Be3La2AsP3 [P-6m2, No. 187]; DFT (PBEsol) (remark: doubtful: it includes the strain energy of another functional's geometry); formation energy from the elements: -0.55 eV atom⁻¹
W3MoS4Te4 [P3m1, No. 156], neutral native Mo interstitial (Mo_i), 36-atom host supercell, chemical potentials taken from the elemental phases; r2SCAN meta-GGA (remark: doubtful: it includes the strain energy of another functional's geometry); formation enthalpy: 2.51 eV
Fe7Ni [Cmmm, No. 65], neutral Fe-on-Ni antisite (FeNi), 32-atom simulation cell, Ni-rich chemical potentials; DFT (PBEsol); formation enthalpy: -0.25 eV
Al6AsP5 [P31m]; GFN1-xTB (tight binding); B0: 69 GPa
InAlPAs [Cm, No. 8]; DFT (PBEsol); average volume per atom: 24.0 A^3/atom
InGaAl2O6 [R3, No. 146]; PBE+D3(BJ); conduction-band effective mass: 0.30 m_0
LaOBiS2 [P4/nmm], sheet, 2 layers; PBE+D3(BJ); mean nearest-neighbour (NN) spacing: 2.515 Å; geometric thickness (center to center of the outermost atoms): 24.84 Å; average layer-to-layer distance: 13.92 Å
RhAuPb4 (100) [I422, No. 97], 10.7 Å thick layer; DFT-LDA; electron work function: 3.95 eV
2H-molybdenum ditelluride, neutral Mo-site vacancy (VMo), 24-atom simulation cell, Te-rich chemical potentials; optB88-vdW (remark: doubtful); formation enthalpy: 2.28 eV
Ge3Si3N8 [R3, No. 146], substitutional Al on the Ge site (AlGe), site fraction 1/6; DFT (PBE); lattice constant a: 9.445 Å; unit-cell parameter c: 5.794 Å; mean distance between the dopant and its 4 nearest neighbours: 1.857 Å; ΔV/V (per-atom volumes): 0.143 %
TiSnSe4 [P-3m1, No. 164], at a (0001) biaxial strain of +1%; r2SCAN meta-GGA; average DOS within approximately ±0.4 eV of the Fermi level: 0.192 states/eV per atom
magnesium metagermanate [C2/m, No. 12]; DFT (PBEsol); average volume per atom: 10.1 A^3/atom [experiment: MgGeO3 (C2/c): volume 10.88 Å³/atom (293 K, diffraction)]
Ge3SiO8 [P2/m, No. 10]; DFT (PBE); average volume per atom: 9.3 A^3/atom
HfWNi4, (100)-cut slab, ~8 Å thick ({001} of the parent tetragonal lattice); DFT (PBEsol); average DOS within approximately ±0.2 eV of the Fermi level: 0.927 states/eV per atom
WV6N7 [R-3, No. 148]; DFT (PBEsol); average DOS within approximately ±0.4 eV of the Fermi level: 0.679 states/eV per atom
In3AlGa2Se3Te3, sheet; HSE06 hybrid DFT (remark: doubtful: it includes the strain energy of another functional's geometry); mixing energy relative to isostructural InGaSeTe and InAlSeTe sheets: -2.852 meV/atom
TiVO4 [Pmn21], (100) surface, 5.8 Å film; r2SCAN meta-GGA; CBM depth below vacuum: 4.74 eV
MoPt [Pmma], (100) surface, 11.2 Å film; WC; calculated energy gap: 0.00 eV
calcite (calcium carbonate), neutral Li interstitial (Li_i), supercell of 40 atoms; DFT-LDA; net spin magnetisation per cell: 1 μ_B; maximum spin magnetic moment on a single atom: 0.275 μ_B
V6Ni16Si7 [Fm-3m]; DFT (PBE); average DOS within approximately ±0.4 eV of the Fermi level: 0.931 states/eV per atom; spin polarization near the Fermi level: 19.47 %; maximum spin magnetic moment on a single atom: 0.902 μ_B
GaAlNAs [P3m1, No. 156], neutral As-site vacancy (VAs) (next to 3 Al and 1 Ga), supercell of 32 atoms; r2SCAN meta-GGA; mean radial shift ⟨Δr⟩ of the defect's first neighbours (negative if inward): -0.082 Å; largest host-atom relaxation distance: 0.586 Å
MgZn2SeTe2 (010) [Imm2, No. 44], 4.3 Å thick layer; DFT (PBEsol); CBM depth below vacuum: 3.62 eV
ZrTiSe4 [P2/m, No. 10], 2D form, 3L; DFT-LDA (remark: doubtful); average DOS within approximately ±0.2 eV of the Fermi level: 0.200 states/eV per atom
4H-silicon carbide (10-10), slab thickness 5.3 Å, H-passivated; DFT (PBEsol); surface energy referenced to the bulk and molecular H2: -0.007 J m⁻²